Calculated properties

compound  symmetry  case  method  remark  result  experimental value
rhombohedral AgBa$_{2}$Cu  R3m  under biaxial strain of -1% in the (11$\bar{2}$0) plane  MACE-MPA-0 (machine-learned potential)  without LO-TO splitting  ω$_{max}$(Γ) 125 cm⁻¹  -
rhombohedral AsGaIn$_{4}$Sb$_{4}$  R3m  under an applied pressure of 3 GPa  HISS  doubtful  calculated direct band gap 0.395 eV  -
monoclinic CaMgRa$_{2}$Se$_{4}$  P2/m  -  GGA-PBEsol  -  hole conductivity effective mass (directional harmonic mean) 0.335 m0; shear modulus (VRH average) 22.44 GPa; Young's modulus (Voigt–Reuss–Hill average) 57.66 GPa; VRH Poisson's ratio 0.285; polycrystalline longitudinal sound velocity 3.596 km s⁻¹  -
monoclinic Bi$_{2}$S$_{2}$Te  C2/m  uniaxial strain ε = +0.75% along [100]  rVV10  doubtful: it relaxed to a cell whose proportions differ from the given one's by over 8%  volume 29.8 Å³/atom  -
tetragonal MgTaZn  P4/nmm  -  DFT-LDA  -  density of states N(E) averaged over approximately E$_{F}$ ± 0.2 eV 0.519 states/eV per atom  -
rhombohedral AsGePSn  R3m  -  PET-OMat-S (machine-learned potential)  -  lowest Γ-point phonon frequency excluding acoustic modes (imaginary reported as negative) 60.00 cm⁻¹  -
orthorhombic In$_{2}$LaO$_{6}$Y  Pmn2$_{1}$  -  DFT-LDA  doubtful: it includes the strain energy of another functional's geometry  LaInO$_{3}$–YInO$_{3}$ mixing energy (Pnma endmembers as reference) 3.751 meV atom⁻¹  -
RbAsS₂  Cc  (010) plane strained biaxially by +2%  SCAN+rVV10  -  calculated direct band gap 2.254 eV  -
rhombohedral PScSeZr  R3m  -  GGA-PBEsol  doubtful  room-temperature resistivity 40.2 μΩ cm  -
MoIr3  P63/mmc  +0.75% biaxial strain in the (0001) plane  PET-OMat-S (machine-learned potential)  without LO-TO splitting  ω$_{max}$(Γ) 214 cm⁻¹  -
cubic CoSn$_{2}$  Fm$\bar{3}$m  under biaxial strain of +0.5% in the (001) plane  r²SCAN  -  density of states N(E) averaged over approximately E$_{F}$ ± 0.2 eV 0.563 states/eV per atom; Fermi velocity averaged over the Fermi surface 5.848 10⁵ m/s; energy difference ΔE with respect to the unstrained lattice 0.576 meV atom⁻¹; direction-averaged in-plane stress σ$_{ip}$ (positive for tension) 0.955 GPa  -
NTi  -  -  RPA@PBEsol  doubtful: it includes the strain energy of another functional's geometry  ΔH$_{f}$ -1.75 eV atom⁻¹  formation enthalpy = -338 kJ/mol, or -1.75 eV/atom (cubic, 298 K)
tetragonal As$_{4}$Cu$_{3}$ReV$_{4}$  I4mm  -  GGA-PBEsol  -  bulk modulus B 158 GPa  -
tetragonal NbNiPd  I4mm  -  AM05  doubtful: it includes the strain energy of another functional's geometry  ΔH$_{f}$ -0.30 eV atom⁻¹  -
monoclinic Cu$_{2}$Pd  C2/m  uniaxial strain ε = +1.2% along [100]  MEAM (force field)  -  volume 12.3 Å³/atom  -
tetragonal Ag$_{2}$MgSe$_{4}$Sn  P$\bar{4}$2m  -  vdW-DF-cx  -  density of states N(E) averaged over approximately E$_{F}$ ± 0.2 eV 0.080 states/eV per atom  -
orthorhombic AlAs$_{2}$Ga$_{2}$P  Imm2  -  PET-OMAD-S (machine-learned potential)  without LO-TO splitting  ω$_{max}$(Γ) 407 cm⁻¹  -
tetragonal Al$_{3}$AsP$_{2}$  I$\bar{4}$m2  under biaxial strain of +1.5% in the (001) plane  GGA-PBEsol  -  lowest Γ-point phonon frequency excluding acoustic modes (imaginary reported as negative) 103.9 cm⁻¹; average κ$_{L}$ at room temperature 42.27 W/(m·K); κ$_{L}$ perpendicular to c at room temperature 48.56 W/(m·K); directionally averaged lattice thermal conductivity at room temperature without isotope scattering 42.27 W/(m·K)  -
Sc4GaN5  Immm  -  r²SCAN  without LO-TO splitting  ω$_{max}$(Γ) 676 cm⁻¹  -
TiSi2-type Ge$_{2}$Ti  -  -  GGA-PBEsol  -  volume 15.5 Å³/atom  volume = 15.97 Å³/atom (diffraction)
tetragonal Cu$_{3}$Sc$_{3}$Se$_{8}$Si  P$\bar{4}$  under biaxial strain of -3.6% in the (001) plane  HSE  -  cell parameter a 5.602 Å; cell parameter along the c axis 11.70 Å; calculated density 4.458 g/cm^3; mean nearest-neighbour distance 2.421 Å; minimum first-shell distance around Cu 2.446 Å; largest Cu–ligand distance in the first coordination shell 2.473 Å  -
wakefieldite (O$_{4}$VY)  -  -  HSE12  -  calculated E$_{gap}$ 4.99 eV  band gap = 3.8 eV
rhombohedral Be$_{3}$SeTe$_{4}$Zn$_{2}$  R3m  uniaxial strain ε = -0.75% along [11$\bar{2}$0]  SG4  -  calculated direct band gap 1.157 eV  -
BeCdSnSiP4  I-4  -  r2SCAN+D3(BJ)  -  static dielectric constant ε$_{0}$ 12.0  -
cubic FeGaGe  F$\bar{4}$3m  -  PET-OMat-S (machine-learned potential)  -  lowest Γ-point phonon frequency excluding acoustic modes (imaginary reported as negative) 177.6 cm⁻¹  -
monoclinic Ga$_{2}$InN$_{6}$Sc$_{2}$Y  Cm  -  GGA-PBEsol  -  isotropic aggregate V$_{S}$ 3.670 km s⁻¹; Debye temperature derived from elastic moduli 526.5 K  -
tetragonal Sc$_{2}$Te  I4/mmm  under biaxial strain of -3% in the (001) plane  PET-OMat-S (machine-learned potential)  -  lowest Γ-point phonon frequency excluding acoustic modes (imaginary reported as negative) 87.40 cm⁻¹  -
rhombohedral Cd$_{3}$Se$_{4}$Zn  R3m  -  GGA-PBEsol  doubtful  phonon thermal conductivity along the c-axis at room temperature 4.477 W/(m·K)  -
LaNbO4  I41/a  +1.5% uniaxial strain along [001]  GGA-PBEsol  -  volume 13.9 Å³/atom  unstrained LaNbO4 (C2/c): volume = 13.85 Å³/atom (diffraction)
La4N2S3  C2/c  -  HSE  -  calculated E$_{gap}$ 2.59 eV  -
Nb3IrPt2  P4/mmm  -  GGA-PBEsol  -  lowest Γ-point phonon frequency excluding acoustic modes (imaginary reported as negative) 75.25 cm⁻¹  -
trigonal HfSSe  P$\bar{3}$m1  4/4 SL  CAM-B3LYP  doubtful: differences from other cells or methods may come from unequal k-meshes, smearings or other settings  calculated E$_{gap}$ 3.76 eV  -